| Formula | Symmetry | System | experiment | Functional | Remark | Result |
|---|---|---|---|---|---|---|
| silicon phosphide | R3m | - | SiP (Cmc21): band gap 1.71 eV | PBEsol0 | - | theoretical electronic band gap 1.40 eV |
| GeSnS3Te | P3m1 | -1.5% biaxial strain in the (0001) plane, other dimensions held | - | HSE06+D3(BJ) | - | theoretical electronic band gap 0.00 eV |
| SrScAg₂ | P4/mmm | - | - | PBEsol | - | basal-plane ρλ 10.07 10⁻¹⁶ Ω m²; out-of-plane (c-axis) ρλ product 14.53 10⁻¹⁶ Ω m²; Hill-averaged Poisson ratio 0.305; longitudinal wave speed cL in a polycrystal 3.713 km/s; transverse elastic wave velocity in the polycrystal 1.967 km/s; Debye temperature from elastic constants 229.0 K |
| ordered Si₁.₅Ge₀.₅C₃ | Cm | -0.75% biaxial strain in the (100) plane | - | PBEsol | - | wavenumber of the lowest-lying optical phonon at the Brillouin zone centre (negative if imaginary) 160.9 cm⁻¹ |
| CuBSe₂ | C2/m | - | - | r2SCAN+SOC | doubtful: it includes the strain energy of another functional's geometry | ΔHf -0.13 eV per atom |
| YNiAgZn | R3m | - | - | PBEsol | - | Debye temperature from elastic constants 265.3 K |
| TiSnS₂Se₂ | P1 | - | - | HSE06+D3(BJ) | - | cell volume per atom 21.6 Å³/atom |
| HfMoGe₄ | C2/m | - | - | HISS | - | cell volume per atom 16.1 Å³/atom |
| ordered Mg₀.₅Zn₀.₅La | Fm-3m | - | - | HISS | - | elastic tensor component C44 36.82 GPa; Hill-averaged Poisson ratio 0.257; longitudinal wave speed cL in a polycrystal 3.706 km/s; transverse elastic wave velocity in the polycrystal 2.119 km/s; Debye temperature from elastic constants 227.6 K |
| Cs2ZnGeCl6 | Fm-3m | - | - | PBEsol | - | electron effective mass 0.30 m₀ |
| BeZnS₂ | P3m1 | -1% uniaxial strain along [1-100] | - | r²SCAN | - | mean strain normal to the load axis 0.249 % |
| LiZnCl3 | Cmc21 | - | - | PET-MAD-S 1.6+D3(BJ) (machine-learned potential) | - | ΔHf -1.71 eV per atom |
| LaTlO₃ | P6₃/mmc | - | - | GAM | - | electron effective mass 0.39 m₀ |
| IrRhPt₄Al₆ | I4/mmm | - | - | PBEsol | - | B0 189 GPa |
| ordered WSe₀.₅STe₀.₅ | Cm | +1% uniaxial strain along [001] | - | HSE12s | - | theoretical smallest valence-to-conduction band gap at the same k-point 0.812 eV |
| Pd₄PtAg₄ | I4/mmm | +1% uniaxial strain along [001] | - | PBEsol | - | DOS within ~0.2 eV of EF 0.533 states/eV per atom; E_strained − E_unstrained 0.379 meV per atom; longitudinal stress in uniaxial tension (+) or compression (−) 0.819 GPa |
| GaAl2P2Sb | I-4m2 | - | - | PBEsol+D3 | - | orientationally averaged effective hole mass (harmonic average) 0.229 m₀; Hill shear modulus 38.92 GPa; Young's modulus E in the Hill approximation 99.69 GPa; elastic tensor component C11 136.5 GPa; elastic tensor component C12 32.18 GPa |
| Nb₅Cr | Cmmm | -2.4% biaxial strain in the (010) plane | - | r²SCAN | - | cell length a 4.596 Å; unit-cell edge length b 13.87 Å; c 3.162 Å; mass density 8.511 g cm⁻³; average nearest-neighbor distance ⟨dNN⟩ 2.738 Å; d_min(Cr–first shell) 2.685 Å |
| Rh₂PtCuAl₄ | C222 | - | - | rVV10 | - | theoretical electronic band gap 0.00 eV |
| ordered In₀.₅Ga₀.₅As₀.₂₅P₀.₇₅ | R3m | at 1 GPa | - | LAK | - | theoretical smallest valence-to-conduction band gap at the same k-point 0.751 eV |
| CuPbSb | P2₁3 | - | - | PBEsol+D3(BJ) | - | cell volume per atom 21.9 Å³/atom |
| pyrite-type GeN₂ | Pa-3 | - | - | MACE-MPA-0 (machine-learned potential) | - | wavenumber of the lowest-lying optical phonon at the Brillouin zone centre (negative if imaginary) 133.8 cm⁻¹ |
| SrCa₅S₆ | C2/m | - | - | PET-OMat-S (machine-learned potential) | - | Hill shear modulus 37.44 GPa; Young's modulus E in the Hill approximation 91.34 GPa; Hill-averaged Poisson ratio 0.220; longitudinal wave speed cL in a polycrystal 6.152 km/s; transverse elastic wave velocity in the polycrystal 3.686 km/s; Debye temperature from elastic constants 420.2 K |
| ZrPtPdZn | I-4m2 | - | - | HSE06 | - | DOS within ~0.2 eV of EF 0.195 states/eV per atom; avg. Fermi velocity vF 3.256 10⁵ m/s |
| Nb₂Ru | P-3m1 | - | - | PET-OMAD-S (machine-learned potential) | - | B0 212 GPa |
| Ga₂Al₄P₅As | P3m1 | - | - | r2SCAN+D3(BJ) | - | ΔHf -0.63 eV per atom |
| ordered K₃AuSe₁.₅S₀.₅ | R3 | - | - | PBEsol | - | electron effective mass 0.42 m₀ |
| spinel MgV₂O₄ | Fd-3m | +3% biaxial strain in the (001) plane | MgV2O4 (Fd-3m): ordered moment 0.47 μB (for V, the component along c, at a low temperature, by neutron diffraction, on a single crystal) | PBEsol | not the ground state | DOS within ~0.4 eV of EF 0.591 states/eV per atom; spin polarization ratio near the Fermi energy 80.41 %; largest atomic spin magnetic moment 1.546 μB; E_strained − E_unstrained 5.554 meV per atom; mean in-plane stress σ∥ (positive = tensile) 2.264 GPa |
| rock-salt aluminum nitride | - | - | AlN (P63mc): formation enthalpy -311.1 kJ/mol (high-temperature oxide melt drop solution calorimetry) | PBEsol+D3(BJ) | doubtful: it includes the strain energy of another functional's geometry | ΔHf -1.51 eV per atom |
| tungsten | P6/mmm | - | - | r²SCAN | - | DOS within ~0.2 eV of EF 1.250 states/eV per atom; avg. Fermi velocity vF 3.673 10⁵ m/s |
| ordered Pb₂ZnSe₂.₅Te₀.₅ | P-3m1 | - | - | r2SCAN+SOC | - | DOS within ~0.4 eV of EF 0.075 states/eV per atom |
| Cu4ZrS4 | I-42m | -0.8% biaxial strain in the (110) plane | - | MACE-MPA-0 (machine-learned potential) | - | cell volume per atom 18.5 Å³/atom |